Computed values

- Ti2InN MAX phase: r2SCAN enthalpy of formation -1.22 eV/atom
- K5NbO5 (C2/c): r2SCAN enthalpy of formation -2.09 eV/atom
- Pt8Ag14F (P2/m): r2SCAN enthalpy of formation -0.13 eV/atom
- Ba2Gd5Sb3Te4 (I4/mmm): r2SCAN enthalpy of formation -1.56 eV/atom
- Pd2Cu9Au2Zn3Sb2 (I4/mmm): r2SCAN enthalpy of formation -0.12 eV/atom
- UVO5 (Pbcm): r2SCAN+U enthalpy of formation -2.91 eV/atom
- V2CH2 (P-3m1): r2SCAN enthalpy of formation -0.45 eV/atom
- GeSbTe2I (P321): r2SCAN+rVV10 enthalpy of formation -0.15 eV/atom
- high-temperature GeS2: r2SCAN+rVV10 enthalpy of formation -0.39 eV/atom; vs measured: formation enthalpy = -125 kJ/mol (at 298 K, by fluorine bomb calorimetry)
- Sc2O3 (Pbcn): r2SCAN enthalpy of formation -3.79 eV/atom; vs measured: Sc2O3 (Ia-3): formation enthalpy = -1870 kJ/mol, or -3.87 eV/atom
- Lu3CuSiSe7 (P63): r2SCAN enthalpy of formation -1.42 eV/atom
- Tl2WO4 (C2/m): r2SCAN+rVV10 enthalpy of formation -1.76 eV/atom; vs measured: Tl2WO4 (phase not stated): formation enthalpy = -1159 kJ/mol (298 K)
- HfNi2Cd3 (Fd-3m): r2SCAN enthalpy of formation -0.18 eV/atom
- TaGeAs (P4/nmm): LDA enthalpy of formation -0.44 eV/atom
- LiMgTeBr (Pca2_1): r2SCAN+rVV10 enthalpy of formation -1.33 eV/atom
- Ba16CuAl6TaSb8S40 (P1): HSEsol enthalpy of formation -1.53 eV/atom